compound	symmetry	case	lab value	theory	remark	cell volume per atom [A^3/atom]
cubic ZrSeTe	F-43m	-	-	DFT-PBEsol	doubtful: two programs disagree under PBEsol	28
hcp Cd	-	ε_[11-20] = -0.75%, uniaxial	unstrained Cd (P63/mmc): volume 21.59 Å³/atom (diffraction)	DFT-r2SCAN	-	22
cubic WZnBa2O6	Fm-3m	-	volume 13.37 Å³/atom (diffraction)	DFT-HSE06	-	13
monoclinic Ga3In3Sb2P4	Cm	-	-	PET-OMat-S+D3(BJ) (machine-learned potential)	-	25
orthorhombic MgBaS2	Pmmn	-	-	DFT-PBEsol	-	25
trigonal WNbSSe3	P3m1	+0.8% biaxial strain parallel to (0001)	-	rVV10	-	22
InGaAl4N6	Cm	-	-	PET-OMat-S (machine-learned potential)	-	12
CsCl-type LaCd	Pm-3m	-	volume 29.66 Å³/atom (diffraction)	optB88-vdW	-	30
trigonal SnNb3S7Se	P3m1	-	-	DFT (LDA)	-	19
zinc-blende GaAs	-	ε_[111] = +1.2%, uniaxial	unstrained GaAs (F-43m): volume 22.59 Å³/atom (diffraction)	MS2	-	23
rhombohedral TiLa2Te	R-3m	-	-	PET-OMat-S (machine-learned potential)	not the ground state	33
cubic CuNbTi2	Fm-3m	-	-	OFR2	-	15
rhombohedral SnRb2Cl6	R-3	-	SnRb2Cl6 (Fm-3m): volume 28.94 Å³/atom (diffraction)	DFT-HSE06	-	31
orthorhombic SnSiGe2	Fmm2	+4.5% biaxial strain parallel to (010)	-	DFT-r2SCAN	-	28
monoclinic SnO2	C2/m	-	SnO2 (P42/mnm): volume 11.91 Å³/atom (diffraction)	AM05	-	15
rhombohedral Cd5PbTe6	R3	-	-	optPBE-vdW	-	39